{"compound": "monoclinic Cs2CdSiSe4", "space_group": "C2/c", "system": "temperature: 300", "method": "Boltzmann equation in r2SCAN+rVV10", "mean lattice thermal conductivity at 300 K by the Boltzmann equation in r2SCAN [W/(m K)]": 0.33, "lattice thermal conductivity in its worst direction at 300 K by the Boltzmann equation in r2SCAN [W/(m K)]": 0.26, "ratio of the best direction's lattice thermal conductivity to the worst's at 300 K by the Boltzmann equation in r2SCAN": 1.44, "mean width of the phonons, as a share of their frequency, in r2SCAN with dispersion forces at 300 K [%]": 4.3, "share of the lattice thermal conductivity that is tunnelling between modes in r2SCAN with dispersion forces at 300 K [%]": 38}
{"compound": "calcite-type magnesium carbonate", "method": "DFT-r2SCAN", "density [g/cm³]": 3.02, "energy above competing phases [meV/atom]": -150, "cohesive energy [eV/atom]": 5.78, "measured": "density = 3.037 g/cm³ (magnesite, given as specific gravity), cohesive energy = 2725 kJ/mol, or 5.649 eV per atom (standard enthalpy of atomization)"}
{"compound": "hexagonal Cu4CdSn", "space_group": "P63mc", "method": "DFT-r2SCAN", "magnetic moment [μB/atom]": 0.00}
{"compound": "triclinic NaAsP2S6", "space_group": "P1", "method": "DFT-r2SCAN", "formation energy [eV/atom]": -0.45}
{"compound": "LiAl2NbN4", "space_group": "P2/m", "system": "start: r²SCAN", "method": "G0W0's levels and their symmetry (from r2SCAN, with HSE06's spin-orbit coupling)", "margin of the class by G0W0 [eV]": 0.10, "inversion energy by G0W0 (negative if inverted) [eV]": 0.10}
{"compound": "tetragonal Mo2Co", "space_group": "I4/mcm", "method": "DFT-r2SCAN", "theoretical band gap [eV]": 0.00}
{"compound": "orthorhombic ZrW2N4", "space_group": "Pbcn", "system": "temperature: 300", "method": "Boltzmann equation in PET-MAD, on a structure that the potential relaxed and DFT didn't", "mean lattice thermal conductivity at 300 K by the Boltzmann equation in a learned potential [W/(m K)]": 21.93, "lattice thermal conductivity in its best direction at 300 K by the Boltzmann equation in a learned potential [W/(m K)]": 30.56, "lattice thermal conductivity in its worst direction at 300 K by the Boltzmann equation in a learned potential [W/(m K)]": 9.59, "ratio of the best direction's lattice thermal conductivity to the worst's at 300 K by the Boltzmann equation in a learned potential": 3.19, "mean lattice thermal conductivity with one isotope of each element at 300 K by the Boltzmann equation in a learned potential [W/(m K)]": 23.76, "mean width of the phonons, as a share of their frequency, at 300 K by the Boltzmann equation in a learned potential [%]": 0.36}
{"compound": "orthorhombic CsBa2Br5", "space_group": "Cmcm", "method": "DFT-HSE06", "volume [Å³/atom]": 46.6, "measured": "CsBa2Br5 (P21/c): volume = 37.36 Å³/atom (diffraction)"}
{"compound": "rhombohedral Y2N", "space_group": "R-3m", "system": "spin-orbit: if heavy", "method": "DFT-r2SCAN", "phonon-limited resistivity at 300 K along the best direction in r2SCAN, with any correction for spin-orbit coupling [μΩ cm]": 34.68, "ratio of the highest to the lowest resistivity by direction in r2SCAN, with any correction for spin-orbit coupling": 3.51, "phonon-limited resistivity at 77 K by Ziman's formula in r2SCAN, with any correction for spin-orbit coupling [μΩ cm]": 5.23, "rise of the phonon-limited resistivity with temperature at 300 K in r2SCAN, with any correction for spin-orbit coupling [% per K]": 0.393, "Drude lifetime of the electrons at 300 K [fs]": 9.1, "plasma energy in r2SCAN [eV]": 3.43}
{"compound": "rhombohedral BiNi2ScO6", "space_group": "R3", "system": "double counting: following, bands: r2scan, kelvin: 600, wavelength: 633", "method": "r2SCAN+DMFT at 600 K with no U on the anions", "reflectance at 633 nm by DMFT [%]": 19, "absorption coefficient at 633 nm by DMFT [per μm]": 4.6, "photon energy at which an insulator's absorption reaches 5 per μm by DMFT [eV]": 1.3, "solar absorptance of an insulator's 200 nm film by DMFT [%]": 64}
{"compound": "tetragonal ordered TlIn0.5Ga0.5Te2", "space_group": "I-42m", "method": "r2SCAN+rVV10", "density [g/cm³]": 7.21, "energy above competing phases [meV/atom]": 3, "cohesive energy [eV/atom]": 3.01}
{"compound": "orthorhombic vanadium difluoride", "space_group": "Pnma", "system": "temperature: 300", "method": "r2SCAN+U", "remark": "without scattering by spins", "lattice thermal conductivity in its best direction at 300 K by the Boltzmann equation in r2SCAN+U [W/(m K)]": 15.37, "mean lattice thermal conductivity with one isotope of each element at 300 K by the Boltzmann equation in r2SCAN+U [W/(m K)]": 8.38, "lattice thermal conductivity along a at 300 K by the Boltzmann equation in r2SCAN+U [W/(m K)]": 5.92, "lattice thermal conductivity along b at 300 K by the Boltzmann equation in r2SCAN+U [W/(m K)]": 3.84, "lattice thermal conductivity along c at 300 K by the Boltzmann equation in r2SCAN+U [W/(m K)]": 15.37}
{"compound": "Rb8Ge4Sb4O3S13I4", "space_group": "P1", "method": "Meep, on r2SCAN+rVV10 with the gap of HSE06", "wire-grid extinction ratio at 193 nm [dB]": 50.3, "wire-grid transmittance at 193 nm [%]": 27}
{"compound": "monoclinic Cu2Ta4O11", "space_group": "Cc", "method": "r2SCAN+U", "magnetic moment [μB/atom]": 0.00}
{"compound": "orthorhombic U8VMo2Tc(011)", "space_group": "Imm2", "method": "r2SCAN+rVV10", "surface energy [J/m2]": 2.62}
{"compound": "ZnSnP2", "space_group": "Pna21", "system": "temperature: 300", "method": "Boltzmann equation in PET-MAD, on a structure that the potential relaxed and DFT didn't", "share of the lattice thermal conductivity that is tunnelling between modes at 300 K by the Boltzmann equation in a learned potential [%]": 0.36, "share of the heat-carrying phonons' scattering that is by four-phonon collisions at 300 K by the Boltzmann equation in a learned potential [%]": 14.3, "free path beyond which half of the heat is carried at 300 K by the Boltzmann equation in a learned potential [nm]": 473.4, "lattice thermal conductivity along a at 300 K by the Boltzmann equation in a learned potential [W/(m K)]": 34.93, "lattice thermal conductivity along b at 300 K by the Boltzmann equation in a learned potential [W/(m K)]": 35.97, "lattice thermal conductivity along c at 300 K by the Boltzmann equation in a learned potential [W/(m K)]": 36.70, "measured": "ZnSnP2 (I-42d): thermal conductivity = 4.2 W/(m K) (polycrystal, 300 K, flash thermal diffusivity)"}